Computed values

Q: What does LAK give for rhombohedral BeHgS₂ (R3m, rhombohedral)?
A: The lowest zone-center optical phonon frequency (negative if imaginary) is 52.90 1/cm.

Task: estimate the r2SCAN result for tetragonal CuGa₂Ir (P4/mmm, tetragonal) (at the lattice parameters of IrCuAl₂).
Answer: D(E) averaged from about 0.2 eV below to about 0.2 eV above EF 0.316 states/eV per atom, Fermi-surface average of vF 5.778 10⁵ m/s, isotropically averaged Drude plasma energy 5.272 eV, free-carrier plasma energy in the ab plane 4.845 eV, Drude plasma energy ħω_p along the c axis 6.037 eV and ⟨ρλ⟩ (orientational average) 13.27 10⁻¹⁶ Ω m²

Q: What does PBEsol give for trigonal AlN₂Y (P3m1, trigonal) (+1% (0001) biaxial strain) (remark: doubtful)?
A: The hole effective mass (harmonic mean over directions) is 2.659 m₀.

Task: estimate the PBEsol result for hexagonal CaMg₂ (P6/mmm, hexagonal).
Answer: D(E) averaged from about 0.4 eV below to about 0.4 eV above EF 0.733 states/eV per atom

Task: estimate the r2SCAN result for hexagonal MoN₂Ti (P-6m2, hexagonal) (remark: without LO-TO splitting).
Answer: highest-frequency Γ mode without LO–TO splitting 572 1/cm

Q: What does PW91 give for c-BN?
A: The calculated Eg is 4.50 eV.
Experiment gives it a band gap of 6.4 eV (cubic).

Q: What does GFN1-xTB (tight binding) give for zinc-blende BP (F-43m) (-1% uniaxial strain along [111])?
A: The average volume per atom is 11.9 A^3/atom.
In experiments on unstrained BP (F-43m), the volume is 11.68 Å³/atom (diffraction).

Q: What does PBEsol give for SrSi (Cmcm) (remark: without LO-TO splitting)?
A: The highest-frequency Γ mode without LO–TO splitting is 353 1/cm.